Simulation summary

Formula & Symmetry & Case & Method & Remark & Result & experimental value \\
\hline
LaGeBO5 & P31 & - & r2SCAN, of the electrons alone, at long wavelengths & - & double refraction 0.033; refractive index (RI) 1.860 & LaGeBO5 (phase not stated): refractive index = 1.8166 (single crystal, at 632.8 nm, in the basal plane, 296 K, undoped) \\
SrNiN & Pnma & - & DFT-r2SCAN & - & bulk modulus B_0 75 GPa & - \\
olivine-type lithium cobalt arsenate & - & - & Boltzmann equation in r2SCAN+U & without scattering by spins & κ_lat anisotropy ratio (max/min) at 300 K from BTE calculations using r2SCAN with a Hubbard U correction 1.67; lattice thermal conductivity along the least conductive direction at 300 K (BTE, r2SCAN+U) 1.69 W/(m K); average κ_lat (r2SCAN+U, 300 K) 2.36 W/(m K) & - \\
Tl2Ag2GeTe4 & Fmm2 & - & r2SCAN+rVV10 & - & average volume per atom 29.6 Å^3/atom & - \\
BaAg3Cd2 & P6/mmm & (21-30) slab & DFT-r2SCAN & - & work function φ 3.04 eV & - \\
Li2CoIn8 & P4/mmm & - & r2SCAN, from the Fermi surface & - & average unscreened plasma frequency 4.66 eV & - \\
cesium strontium bromide & Pnma & - & DFT-HSE06 & - & calculated E_g 5.75 eV & - \\
CdC6O2N10H8 & Fdd2 & - & r2SCAN+rVV10 & - & density 2.12 g/cm^3; energy above the lowest-energy combination of other phases 204 meV atom⁻¹; atomization energy per atom 4.60 eV atom⁻¹ & - \\
Ba2Sc2O5 & Ima2 & temperature: 300 & DFT-HSE06 & - & lattice thermal conductivity along the c axis at 300 K (BTE, HSE06) 3.44 W/(m K) & - \\
Sr(SH)I & P63mc & - & HSE06+D3 & - & average volume per atom 28.2 Å^3/atom & - \\
Ga2GeTe & I-42d & - & strained cells' stresses (r2SCAN) & - & longitudinal modulus used as AMSET input 98 GPa & - \\
GaAl2N3 & Cm & - & DFT-r2SCAN & - & κ_lat along the highest-conductivity axis (T = 300 K, r²SCAN) 155.99 W/(m K) & - \\
Cu4W5O17 & P-1 & - & Boltzmann equation in r2SCAN & - & fraction of the phonon thermal conductivity carried by interband tunneling at 300 K (r2SCAN BTE) 45.59 %; mean relative phonon linewidth at 300 K (r2SCAN) 6.4 % & - \\
NbVInC & P63mc & (0001) slab & DFT-PBEsol & - & surface energy σ 1.89 J m⁻² & - \\
cubic BAs & F-43m & - & r2SCANh & - & average volume per atom 13.6 Å^3/atom & volume = 13.63 Å³/atom (diffraction) \\
Ni4Pt7 & P-1 & - & DFT-r2SCAN & - & largest site-resolved magnetic moment 1.07 μB; J_s 0.48 T; magnitude of the spin polarization at the Fermi level 53 %; lowest energy among non-FM spin configurations, referenced to FM 43 meV per magnetic atom & - \\